First-principles data

We ran GGA-PBEsol on SnZn$_2$SiSb$_4$ [No. 82] and found that its compression modulus is 52 GPa.
We ran GGA-PBEsol on δ-WN (+2.25% [0001]/[1$\bar{1}$00] shear strain) (remark: without LO-TO splitting) and found that its highest phonon wavenumber at q = 0 (without LO–TO splitting) is 512 cm⁻¹.
When CsNa2CeCl6 [R3] is calculated with optB88-vdW+U, the total magnetic moment per atom is 0.10 μB/atom.
We ran r²SCAN on Cu$_2$MgGeTe$_4$ [No. 121] and found that its calculated electronic band gap is 0.36 eV.
We ran PET-OMat-S (machine-learned potential) on PtLaSb [No. 216] and found that its speed of sound (longitudinal, polycrystalline) is 3.683 km s⁻¹, its transverse sound velocity v$_t$ of the polycrystalline aggregate is 1.806 km s⁻¹ and its θ$_D$ from the mean sound velocity is 201.5 K.
When tetragonal WO$_3$ [No. 130] ([110] axis strained uniaxially by -3%) is calculated with r²SCAN, the a-axis lattice constant is 5.108 angstrom, the unit-cell parameter c is 8.040 angstrom, the density is 7.343 g/cm³, the ⟨d$_{NN}$⟩ is 1.810 angstrom, the minimum first-shell coordination distance d$_{min}$ of O is 1.733 angstrom and the first-shell O bond distance (max.) is 1.899 angstrom. In the lab, unstrained WO3 (P21/c) shows a density of 7.16 g/cm³ (crystalline, approximate). In the lab, unstrained WO3 (P4/ncc) shows a = 5.288, c = 7.863 Å (diffraction).
When FeCuB2 [Imm2] is calculated with MACE-MPA-0 (machine-learned potential), the mean atomic volume is 9.4 Å^3/atom.
We ran PET-OMat-S+D3(BJ) (machine-learned potential) on Hg$_2$Cd$_3$S$_4$Te [No. 160] and found that its lowest ω$_{opt}$(Γ) (< 0 if imaginary) is 15.40 cm⁻¹.
When GaNb$_2$C MAX phase (+0.75% isotropic strain within the (0001) plane) is calculated with r2SCAN+D3(BJ)-ATM+SOC, the calculated electronic band gap is 0.00 eV.
We ran BLYP on cubic CsCdCl3 [Pm-3m] (+4.5% biaxial strain in the (001) plane, other dimensions held) and found that its calculated minimum direct band gap is 1.375 eV. Measurements on unstrained CsCdCl3 (P63/mmc) find an optical gap of 4.75 eV (optical absorption).
When Cd$_4$MgSeTe$_4$ [No. 160] is calculated with PET-OMAD-S+D3(BJ) (machine-learned potential), the lowest ω$_{opt}$(Γ) (< 0 if imaginary) is 17.73 cm⁻¹.
We ran LDA on PdSrO$_3$ [No. 12] (+2% isotropic strain within the (010) plane) and found that its calculated minimum direct band gap is 1.455 eV.
We ran r²SCAN on Rb$_2$PoCl$_6$ [No. 225] and found that its average electron effective mass is 0.62 m_0.
When SnZrSe$_4$ [No. 12] is calculated with r2SCAN+rVV10, the enthalpy of formation is -0.95 eV/atom.
We ran HSE on Ca2InGaN2 [P4mm] and found that its compression modulus is 79 GPa.
When TeBr$_3$ [No. 8] (P = 1.5 GPa) is calculated with r2SCAN+D3(BJ) (remark: without LO-TO splitting), the highest phonon wavenumber at q = 0 (without LO–TO splitting) is 230 cm⁻¹.
We ran r²SCAN on CdTlNaTe$_2$ [No. 12] and found that its average electron effective mass is 0.29 m_0.
We ran GGA-PBEsol on CoPtNi4 [P2/m] (remark: doubtful: it relaxed to a cell whose proportions differ from the given one's by over 8%) and found that its mean atomic volume is 11.3 Å^3/atom.
We ran GGA-PBEsol on Ga$_4$BP$_4$Sb [No. 160] (P = 9 GPa) and found that its DOS near E$_F$ (about ±0.2 eV) is 0.122 states/eV per atom.
We ran HSE on Nb$_2$ZrC$_2$ [No. 71] and found that its calculated electronic band gap is 0.00 eV.
We ran GGA-PBEsol on K3F2Br [Immm] (+4.5% uniaxial strain along [100], other dimensions held) and found that its E$_{strained}$ − E$_{unstrained}$ is 4.201 meV atom⁻¹ and its uniaxial stress (tension positive) is 1.148 GPa.
When Mo$_3$Nb$_2$Hf [No. 65] is calculated with GGA-PBEsol, the mean atomic volume is 16.7 Å^3/atom.
We ran PBEsol+D3(BJ) on 3R-GaAgO$_2$ (P = 10 GPa) and found that its calculated minimum direct band gap is 2.097 eV. When GaAgO2 (β, Pna21) at ambient pressure is measured, the band gap is 2.1 eV.
We ran PET-OMat-S (machine-learned potential) on SnCdNaK [No. 216] and found that its mean atomic volume is 28.4 Å^3/atom.